Simulation summary

With r²SCAN, we obtain for LaGe (Cmcm) a lattice parameter along the a axis of 4.586 angstrom, a unit-cell edge length b of 13.86 angstrom, a lattice constant c of 6.778 angstrom, a mass density of 6.524 g cm⁻³, a mean NN distance of 2.900 angstrom and a shortest interatomic distance d_min of 2.625 angstrom. When it is measured, a = 4.559, b = 13.766, c = 6.745 Å (diffraction, on the paper's own axes).
Calculations on the Zn_Sn defect (7-fold site) in Ru3Sn7 (Im-3m) (1 in 28) with r²SCAN yield a lattice parameter along the a axis of 9.384 angstrom, a ⟨d⟩ from the doped site to its 7 NNs of 2.808 angstrom and a relative variation of the volume per atom of -0.677 %.
With r²SCAN, we obtain for the Bi_Ru defect in B2 VRu (Pm-3m) (1 in 16) a lattice parameter along the a axis of 3.011 angstrom, a ⟨d⟩ from the doped site to its 8 NNs of 2.690 angstrom and a relative variation of the volume per atom of 2.531 %.
With PBEsol, we obtain for Al substituting for Co in MnFe2Co2Ni7 (P4/mmm) (1 in 8) a lattice parameter along the a axis of 3.486 angstrom, a lattice constant c of 10.58 angstrom, a ⟨d⟩ from the doped site to its 12 NNs of 2.499 angstrom and a relative variation of the volume per atom of 0.471 %.
Calculations on the Li_Ag defect in Zr2AgSe4 (I4_1/amd) (1 in 4) with r²SCAN yield a lattice parameter along the a axis of 7.899 angstrom, a lattice constant c of 11.20 angstrom, a ⟨d⟩ from the doped site to its 4 NNs of 2.513 angstrom and a relative variation of the volume per atom of -0.858 %.
Calculations on W2MoS5Te (P3m1) with r2SCAN+D3(BJ) yield a lattice parameter along the a axis of 3.226 angstrom and a lattice constant c of 19.03 angstrom.
Calculations on Bi substituting for Te (next to 3 Ga) in a sheet of In2Ga4Te3S3 (1 in 9) with r²SCAN yield a lattice parameter along the a axis of 3.873 angstrom, a unit-cell edge length b of 22.89 angstrom, a thickness d from the bottommost to the topmost atom of 5.607 angstrom, a ⟨d⟩ from the doped site to its 3 NNs of 2.788 angstrom and an areal strain based on area per atom of -1.243 %.
With r²SCAN, we obtain for the Zr_Ca defect in CaFeCoC2 (I-4m2) (1 in 5) a lattice parameter along the a axis of 3.375 angstrom, a lattice constant c of 9.747 angstrom, a ⟨d⟩ from the doped site to its 22 NNs of 3.017 angstrom and a relative variation of the volume per atom of -3.464 %.
With HSE06, we obtain for the Sn_Se defect in GeSe2 (I-42d) (1 in 32) a lattice parameter along the a axis of 5.990 angstrom, a lattice constant c of 9.609 angstrom, a ⟨d⟩ from the doped site to its 2 NNs of 2.829 angstrom and a relative variation of the volume per atom of 0.161 %.
Calculations on the Sb_Mn defect in In2MnZnF6 (Fm-3m) (1 in 4) with r²SCAN yield a lattice parameter along the a axis of 8.445 angstrom, a ⟨d⟩ from the doped site to its 6 NNs of 2.229 angstrom and a relative variation of the volume per atom of 3.601 %.
With r²SCAN, we obtain for Pd substituting for Mo in A15 Mo3Pt (Pm-3n) (4.17% Pd) a lattice parameter along the a axis of 4.985 angstrom, a ⟨d⟩ from the doped site to its 14 NNs of 2.888 angstrom and a relative variation of the volume per atom of 0.040 %.
Calculations on the Al_B defect in Rb2B2Se7 (P-1) (1 in 8) with HSE06 yield a lattice parameter along the a axis of 7.531 angstrom, a unit-cell edge length b of 9.045 angstrom, a lattice constant c of 11.46 angstrom, a ⟨d⟩ from the doped site to its 4 NNs of 2.379 angstrom and a relative variation of the volume per atom of 1.675 %.
Calculations on Ge2Te3 (R-3m) with PBEsol yield a lattice parameter along the a axis of 3.977 angstrom, a lattice constant c of 28.61 angstrom, a mass density of 6.713 g cm⁻³, a mean NN distance of 2.824 angstrom and a shortest interatomic distance d_min of 2.794 angstrom.
Calculations on ordered InAs0.5Sb0.5 (Pmc2_1) with r²SCAN yield a lattice parameter along the a axis of 4.467 angstrom, a unit-cell edge length b of 7.741 angstrom, a lattice constant c of 7.353 angstrom, a mass density of 5.569 g cm⁻³, a mean NN distance of 2.698 angstrom and a shortest interatomic distance d_min of 2.650 angstrom.
Calculations on CoAg3Zn4 (P4/mmm) with r²SCAN yield a lattice parameter along the a axis of 2.863 angstrom, a lattice constant c of 14.14 angstrom, a mass density of 9.225 g cm⁻³, a mean NN distance of 2.651 angstrom and a shortest interatomic distance d_min of 2.451 angstrom.
With r²SCAN, we obtain for the Cl_S defect (site 3 of 4) in seligmannite (CuPbAsS3) (1 in 12) a lattice parameter along the a axis of 7.616 angstrom, a unit-cell edge length b of 8.097 angstrom, a lattice constant c of 9.075 angstrom, a ⟨d⟩ from the doped site to its 2 NNs of 2.953 angstrom and a relative variation of the volume per atom of 0.722 %.
Calculations on LaPdAuSn2 (P4/nmm) with r²SCAN yield a lattice parameter along the a axis of 4.662 angstrom and a lattice constant c of 10.79 angstrom.
Calculations on the Mn_Ta defect in TiTaW (P3m1) (1 in 9) with r²SCAN yield a lattice parameter along the a axis of 4.511 angstrom, a lattice constant c of 2.806 angstrom, a ⟨d⟩ from the doped site to its 14 NNs of 2.917 angstrom and a relative variation of the volume per atom of -1.836 %.
With PBEsol, we obtain for HfNi8 (I4/mmm) a lattice parameter along the a axis of 7.555 angstrom, a lattice constant c of 3.565 angstrom, a mass density of 10.57 g cm⁻³, a mean NN distance of 2.435 angstrom and a shortest interatomic distance d_min of 2.414 angstrom.
Calculations on the Te_As defect (site 4 of 4) in Ga5AlN2As4 (Cm) (1 in 12) with r²SCAN yield a lattice parameter along the a axis of 16.11 angstrom, a unit-cell edge length b of 3.779 angstrom, a lattice constant c of 7.598 angstrom, a ⟨d⟩ from the doped site to its 4 NNs of 2.630 angstrom and a relative variation of the volume per atom of 2.221 %.
With r²SCAN, we obtain for BaAu3Si (I4mm) a lattice parameter along the a axis of 4.713 angstrom, a lattice constant c of 10.19 angstrom, a mass density of 11.09 g cm⁻³, a mean NN distance of 2.667 angstrom and a shortest interatomic distance d_min of 2.465 angstrom.
Calculations on ScTi2N3 (Immm) with r²SCAN yield a lattice parameter along the a axis of 3.050 angstrom, a unit-cell edge length b of 4.328 angstrom, a lattice constant c of 9.164 angstrom, a mass density of 5.015 g cm⁻³, a mean NN distance of 2.136 angstrom and a shortest interatomic distance d_min of 2.125 angstrom.
Calculations on the S_O defect (site 1 of 4) in KLa2TaO6 (C2/m) (1 in 24) with HSE06 yield a lattice parameter along the a axis of 12.92 angstrom, a unit-cell edge length b of 5.879 angstrom, a lattice constant c of 8.969 angstrom, a ⟨d⟩ from the doped site to its 4 NNs of 2.668 angstrom and a relative variation of the volume per atom of 3.488 %.
Calculations on the Bi_Ti defect in orthorhombic CaTiO3 (Pnma) (1 in 8) with r²SCAN yield a lattice parameter along the a axis of 5.564 angstrom, a unit-cell edge length b of 7.694 angstrom, a lattice constant c of 5.420 angstrom, a ⟨d⟩ from the doped site to its 6 NNs of 2.164 angstrom and a relative variation of the volume per atom of 4.117 %.
With r²SCAN, we obtain for the As_Te defect in Mg2CdHgTe4 (I-4) (1 in 16) a lattice parameter along the a axis of 6.489 angstrom, a lattice constant c of 12.96 angstrom, a ⟨d⟩ from the doped site to its 4 NNs of 2.588 angstrom and a relative variation of the volume per atom of -1.377 %.
With r²SCAN, we obtain for Ti2CrZn (P4/mmm) a lattice parameter along the a axis of 3.086 angstrom and a lattice constant c of 6.140 angstrom.
With PBEsol, we obtain for LaZnGe2 (Cmcm) a lattice parameter along the a axis of 4.409 angstrom, a unit-cell edge length b of 16.97 angstrom, a lattice constant c of 4.443 angstrom, a mass density of 6.985 g cm⁻³, a mean NN distance of 2.643 angstrom and a shortest interatomic distance d_min of 2.415 angstrom.
Calculations on BaSr3Ti4O12 (P4/mmm) with r²SCAN yield a lattice parameter along the a axis of 3.929 angstrom and a lattice constant c of 15.72 angstrom.
Calculations on the Ga_Cu defect in Rb2CuCl2Br2 (P2_1/c) (1 in 4) with PBEsol yield a lattice parameter along the a axis of 8.886 angstrom, a unit-cell edge length b of 7.074 angstrom, a lattice constant c of 7.075 angstrom, a ⟨d⟩ from the doped site to its 6 NNs of 2.439 angstrom and a relative variation of the volume per atom of 2.888 %.
Calculations on Re substituting for Mg in MgSiO3 post-perovskite (Cmcm) (25% Re) with HSE06 yield a lattice parameter along the a axis of 2.756 angstrom, a unit-cell edge length b of 10.02 angstrom, a lattice constant c of 6.655 angstrom and a relative variation of the volume per atom of 10.19 %.
Calculations on MgLaZnIn2 (I-4m2) with r²SCAN yield a lattice parameter along the a axis of 4.531 angstrom, a lattice constant c of 12.05 angstrom, a mass density of 6.149 g cm⁻³, a mean NN distance of 2.925 angstrom and a shortest interatomic distance d_min of 2.777 angstrom.
With r²SCAN, we obtain for PdCu5 (Cmmm) a lattice parameter along the a axis of 3.678 angstrom, a unit-cell edge length b of 10.78 angstrom, a lattice constant c of 3.654 angstrom, a mass density of 9.727 g cm⁻³, a mean NN distance of 2.533 angstrom and a shortest interatomic distance d_min of 2.504 angstrom.